Relaxed structures from a DFT study of Fe on Ga's site in GaN (P63mc)

They can include metastable forms and reference structures, such as a clean host or a free molecule. Learned potentials proposed many of the starting structures, and made any amorphous part.

A periodic cell (FeGa35N36, charge +1), relaxed in DD-RSH-CAM:
72
Lattice="9.5516 0 0 4.7758 8.2719 0 0 0 10.3689" pbc="T T T"
Ga 3.19 1.862 0.011
Ga 6.37 1.862 0.013
Ga 4.785 4.599 0.003
Ga 7.951 4.593 0.01
Ga 11.168 4.587 0.011
Ga 6.363 7.343 0.01
Ga 12.757 7.339 0.013
Ga 9.558 7.354 0.011
N 9.553 1.837 1.823
N 3.19 1.84 1.952
N 6.368 1.841 1.954
N 4.779 4.594 1.955
N 7.959 4.596 1.952
N 11.151 4.594 1.952
N 6.371 7.347 1.951
N 12.74 7.346 1.953
N 9.555 7.352 1.961
Ga 1.606 0.911 2.566
Ga 4.779 0.917 2.6
Ga 7.95 0.91 2.57
Ga 3.191 3.677 2.602
Ga 6.368 3.679 2.603
Ga 9.555 3.689 2.568
Ga 4.78 6.429 2.602
Ga 7.965 6.433 2.6
Ga 11.145 6.432 2.6
N 1.594 0.925 4.518
N 7.973 0.925 4.521
N 9.56 3.673 4.52
N 4.784 0.923 4.552
N 3.192 3.679 4.552
N 6.378 3.68 4.553
N 4.785 6.438 4.552
N 7.968 6.437 4.552
N 11.153 6.436 4.552
Ga 3.188 1.841 5.179
Ga 6.379 1.841 5.181
Ga 9.559 1.841 5.162
Ga 4.784 4.598 5.186
Ga 7.971 4.596 5.182
Ga 11.149 4.595 5.18
Ga 6.375 7.359 5.181
Ga 9.56 7.356 5.188
Ga 12.745 7.358 5.18
N 3.18 1.833 7.144
N 6.376 1.833 7.147
N 9.553 1.835 7.117
N 4.779 4.594 7.14
N 7.97 4.59 7.149
N 11.14 4.59 7.145
N 6.372 7.359 7.147
N 9.555 7.352 7.144
N 12.738 7.357 7.146
Ga 1.584 0.926 7.758
Ga 4.778 0.916 7.772
Ga 7.973 0.923 7.755
Ga 3.189 3.676 7.771
Ga 6.37 3.676 7.772
Ga 9.556 3.66 7.76
Ga 4.78 6.431 7.771
Ga 7.966 6.434 7.774
Ga 11.144 6.433 7.771
N 4.782 0.923 9.736
N 3.195 3.681 9.728
N 6.376 3.681 9.729
N 4.785 6.437 9.729
N 7.968 6.436 9.735
N 11.152 6.433 9.735
N 1.505 0.979 9.764
N 8.056 0.973 9.766
N 9.561 3.568 9.764
Fe 9.552 1.835 10.353

A periodic cell (FeGa35N36, charge +1, net moment 4 μB), relaxed in DD-RSH-CAM with forces of up to 0.24 eV/Å left:
72
Lattice="9.5516 0 0 4.7758 8.2719 0 0 0 10.3689" pbc="T T T"
Ga 3.197 1.859 0.013
Ga 6.356 1.881 0.023
Ga 4.783 4.598 0
Ga 7.968 4.61 0.005
Ga 11.158 4.598 0.008
Ga 6.382 7.342 0.005
Ga 12.757 7.318 0.017
Ga 9.562 7.353 0.01
N 9.55 1.837 1.948
N 4.776 4.592 1.949
N 3.185 1.837 1.952
N 6.37 1.842 1.955
N 7.96 4.597 1.954
N 11.146 4.594 1.952
N 6.371 7.349 1.953
N 12.742 7.348 1.954
N 9.554 7.351 1.958
Ga 1.597 0.912 2.595
Ga 4.778 0.915 2.597
Ga 7.955 0.912 2.598
Ga 3.187 3.677 2.599
Ga 6.368 3.684 2.602
Ga 9.551 3.682 2.595
Ga 4.782 6.427 2.6
Ga 7.963 6.433 2.601
Ga 11.145 6.432 2.598
N 1.6 0.918 4.545
N 4.783 0.921 4.547
N 7.966 0.92 4.546
N 3.189 3.679 4.548
N 6.377 3.683 4.549
N 9.557 3.683 4.545
N 4.787 6.434 4.547
N 7.97 6.438 4.55
N 11.15 6.437 4.547
Ga 3.192 1.841 5.178
Ga 6.373 1.845 5.174
Ga 9.561 1.844 5.167
Ga 4.781 4.596 5.183
Ga 7.966 4.601 5.185
Ga 11.15 4.599 5.181
Ga 12.745 7.349 5.173
Ga 6.376 7.351 5.183
Ga 9.559 7.355 5.186
N 3.189 1.834 7.14
N 6.37 1.839 7.136
N 9.556 1.838 7.131
N 4.777 4.591 7.14
N 7.959 4.596 7.141
N 11.147 4.595 7.141
N 6.37 7.345 7.138
N 12.742 7.346 7.134
N 9.555 7.35 7.143
Ga 1.599 0.909 7.746
Ga 7.963 0.913 7.714
Ga 4.782 0.915 7.762
Ga 3.186 3.675 7.769
Ga 6.37 3.678 7.771
Ga 9.552 3.683 7.758
Ga 4.781 6.428 7.77
Ga 7.964 6.433 7.776
Ga 11.148 6.434 7.767
N 1.589 0.909 9.715
N 4.791 0.92 9.728
N 7.966 0.913 9.711
N 3.188 3.679 9.729
N 6.378 3.686 9.733
N 9.549 3.681 9.72
N 4.789 6.434 9.732
N 7.973 6.441 9.737
N 11.154 6.442 9.731
Fe 9.563 1.847 10.366

A periodic cell (FeGa35N36, charge +2, net moment 1 μB), relaxed in DD-RSH-CAM with forces of up to 0.12 eV/Å left:
72
Lattice="9.5516 0 0 4.7758 8.2719 0 0 0 10.3689" pbc="T T T"
Ga 3.231 1.889 0.036
Ga 6.346 1.88 0.032
Ga 4.797 4.605 0.004
Ga 7.937 4.614 0.021
Ga 11.211 4.605 0.033
Ga 6.376 7.314 0.022
Ga 12.761 7.307 0.031
Ga 9.562 7.353 0.025
N 9.556 1.829 1.94
N 3.198 1.842 1.965
N 6.364 1.842 1.963
N 4.786 4.595 1.953
N 7.962 4.597 1.956
N 11.159 4.594 1.963
N 6.378 7.343 1.956
N 12.743 7.338 1.962
N 9.561 7.352 1.97
Ga 1.645 0.888 2.59
Ga 4.783 0.913 2.616
Ga 7.917 0.887 2.594
Ga 3.205 3.682 2.613
Ga 6.368 3.682 2.611
Ga 9.557 3.725 2.591
Ga 4.787 6.423 2.609
Ga 7.973 6.434 2.61
Ga 11.147 6.432 2.614
N 1.599 0.925 4.533
N 7.974 0.923 4.535
N 9.564 3.674 4.534
N 4.788 0.921 4.563
N 3.197 3.68 4.555
N 6.382 3.68 4.556
N 4.79 6.438 4.554
N 7.973 6.437 4.558
N 11.156 6.437 4.561
Ga 3.198 1.846 5.178
Ga 6.377 1.846 5.182
Ga 9.56 1.839 5.16
Ga 4.788 4.599 5.186
Ga 7.967 4.599 5.181
Ga 11.161 4.598 5.179
Ga 12.75 7.349 5.181
Ga 6.378 7.35 5.179
Ga 9.563 7.355 5.196
N 3.191 1.838 7.143
N 6.373 1.838 7.148
N 9.554 1.834 7.13
N 4.784 4.595 7.139
N 7.966 4.595 7.146
N 11.153 4.593 7.144
N 12.743 7.35 7.146
N 6.376 7.352 7.144
N 9.559 7.352 7.153
Ga 1.599 0.92 7.707
Ga 7.963 0.915 7.718
Ga 9.56 3.675 7.706
Ga 4.782 0.916 7.767
Ga 3.198 3.679 7.768
Ga 6.372 3.679 7.77
Ga 4.785 6.429 7.768
Ga 7.971 6.435 7.771
Ga 11.148 6.433 7.767
N 1.623 0.935 9.722
N 4.783 0.918 9.736
N 7.953 0.914 9.743
N 3.21 3.688 9.73
N 6.385 3.683 9.732
N 9.582 3.691 9.715
N 4.792 6.441 9.73
N 7.978 6.44 9.734
N 11.15 6.435 9.735
Fe 9.554 1.836 10.343
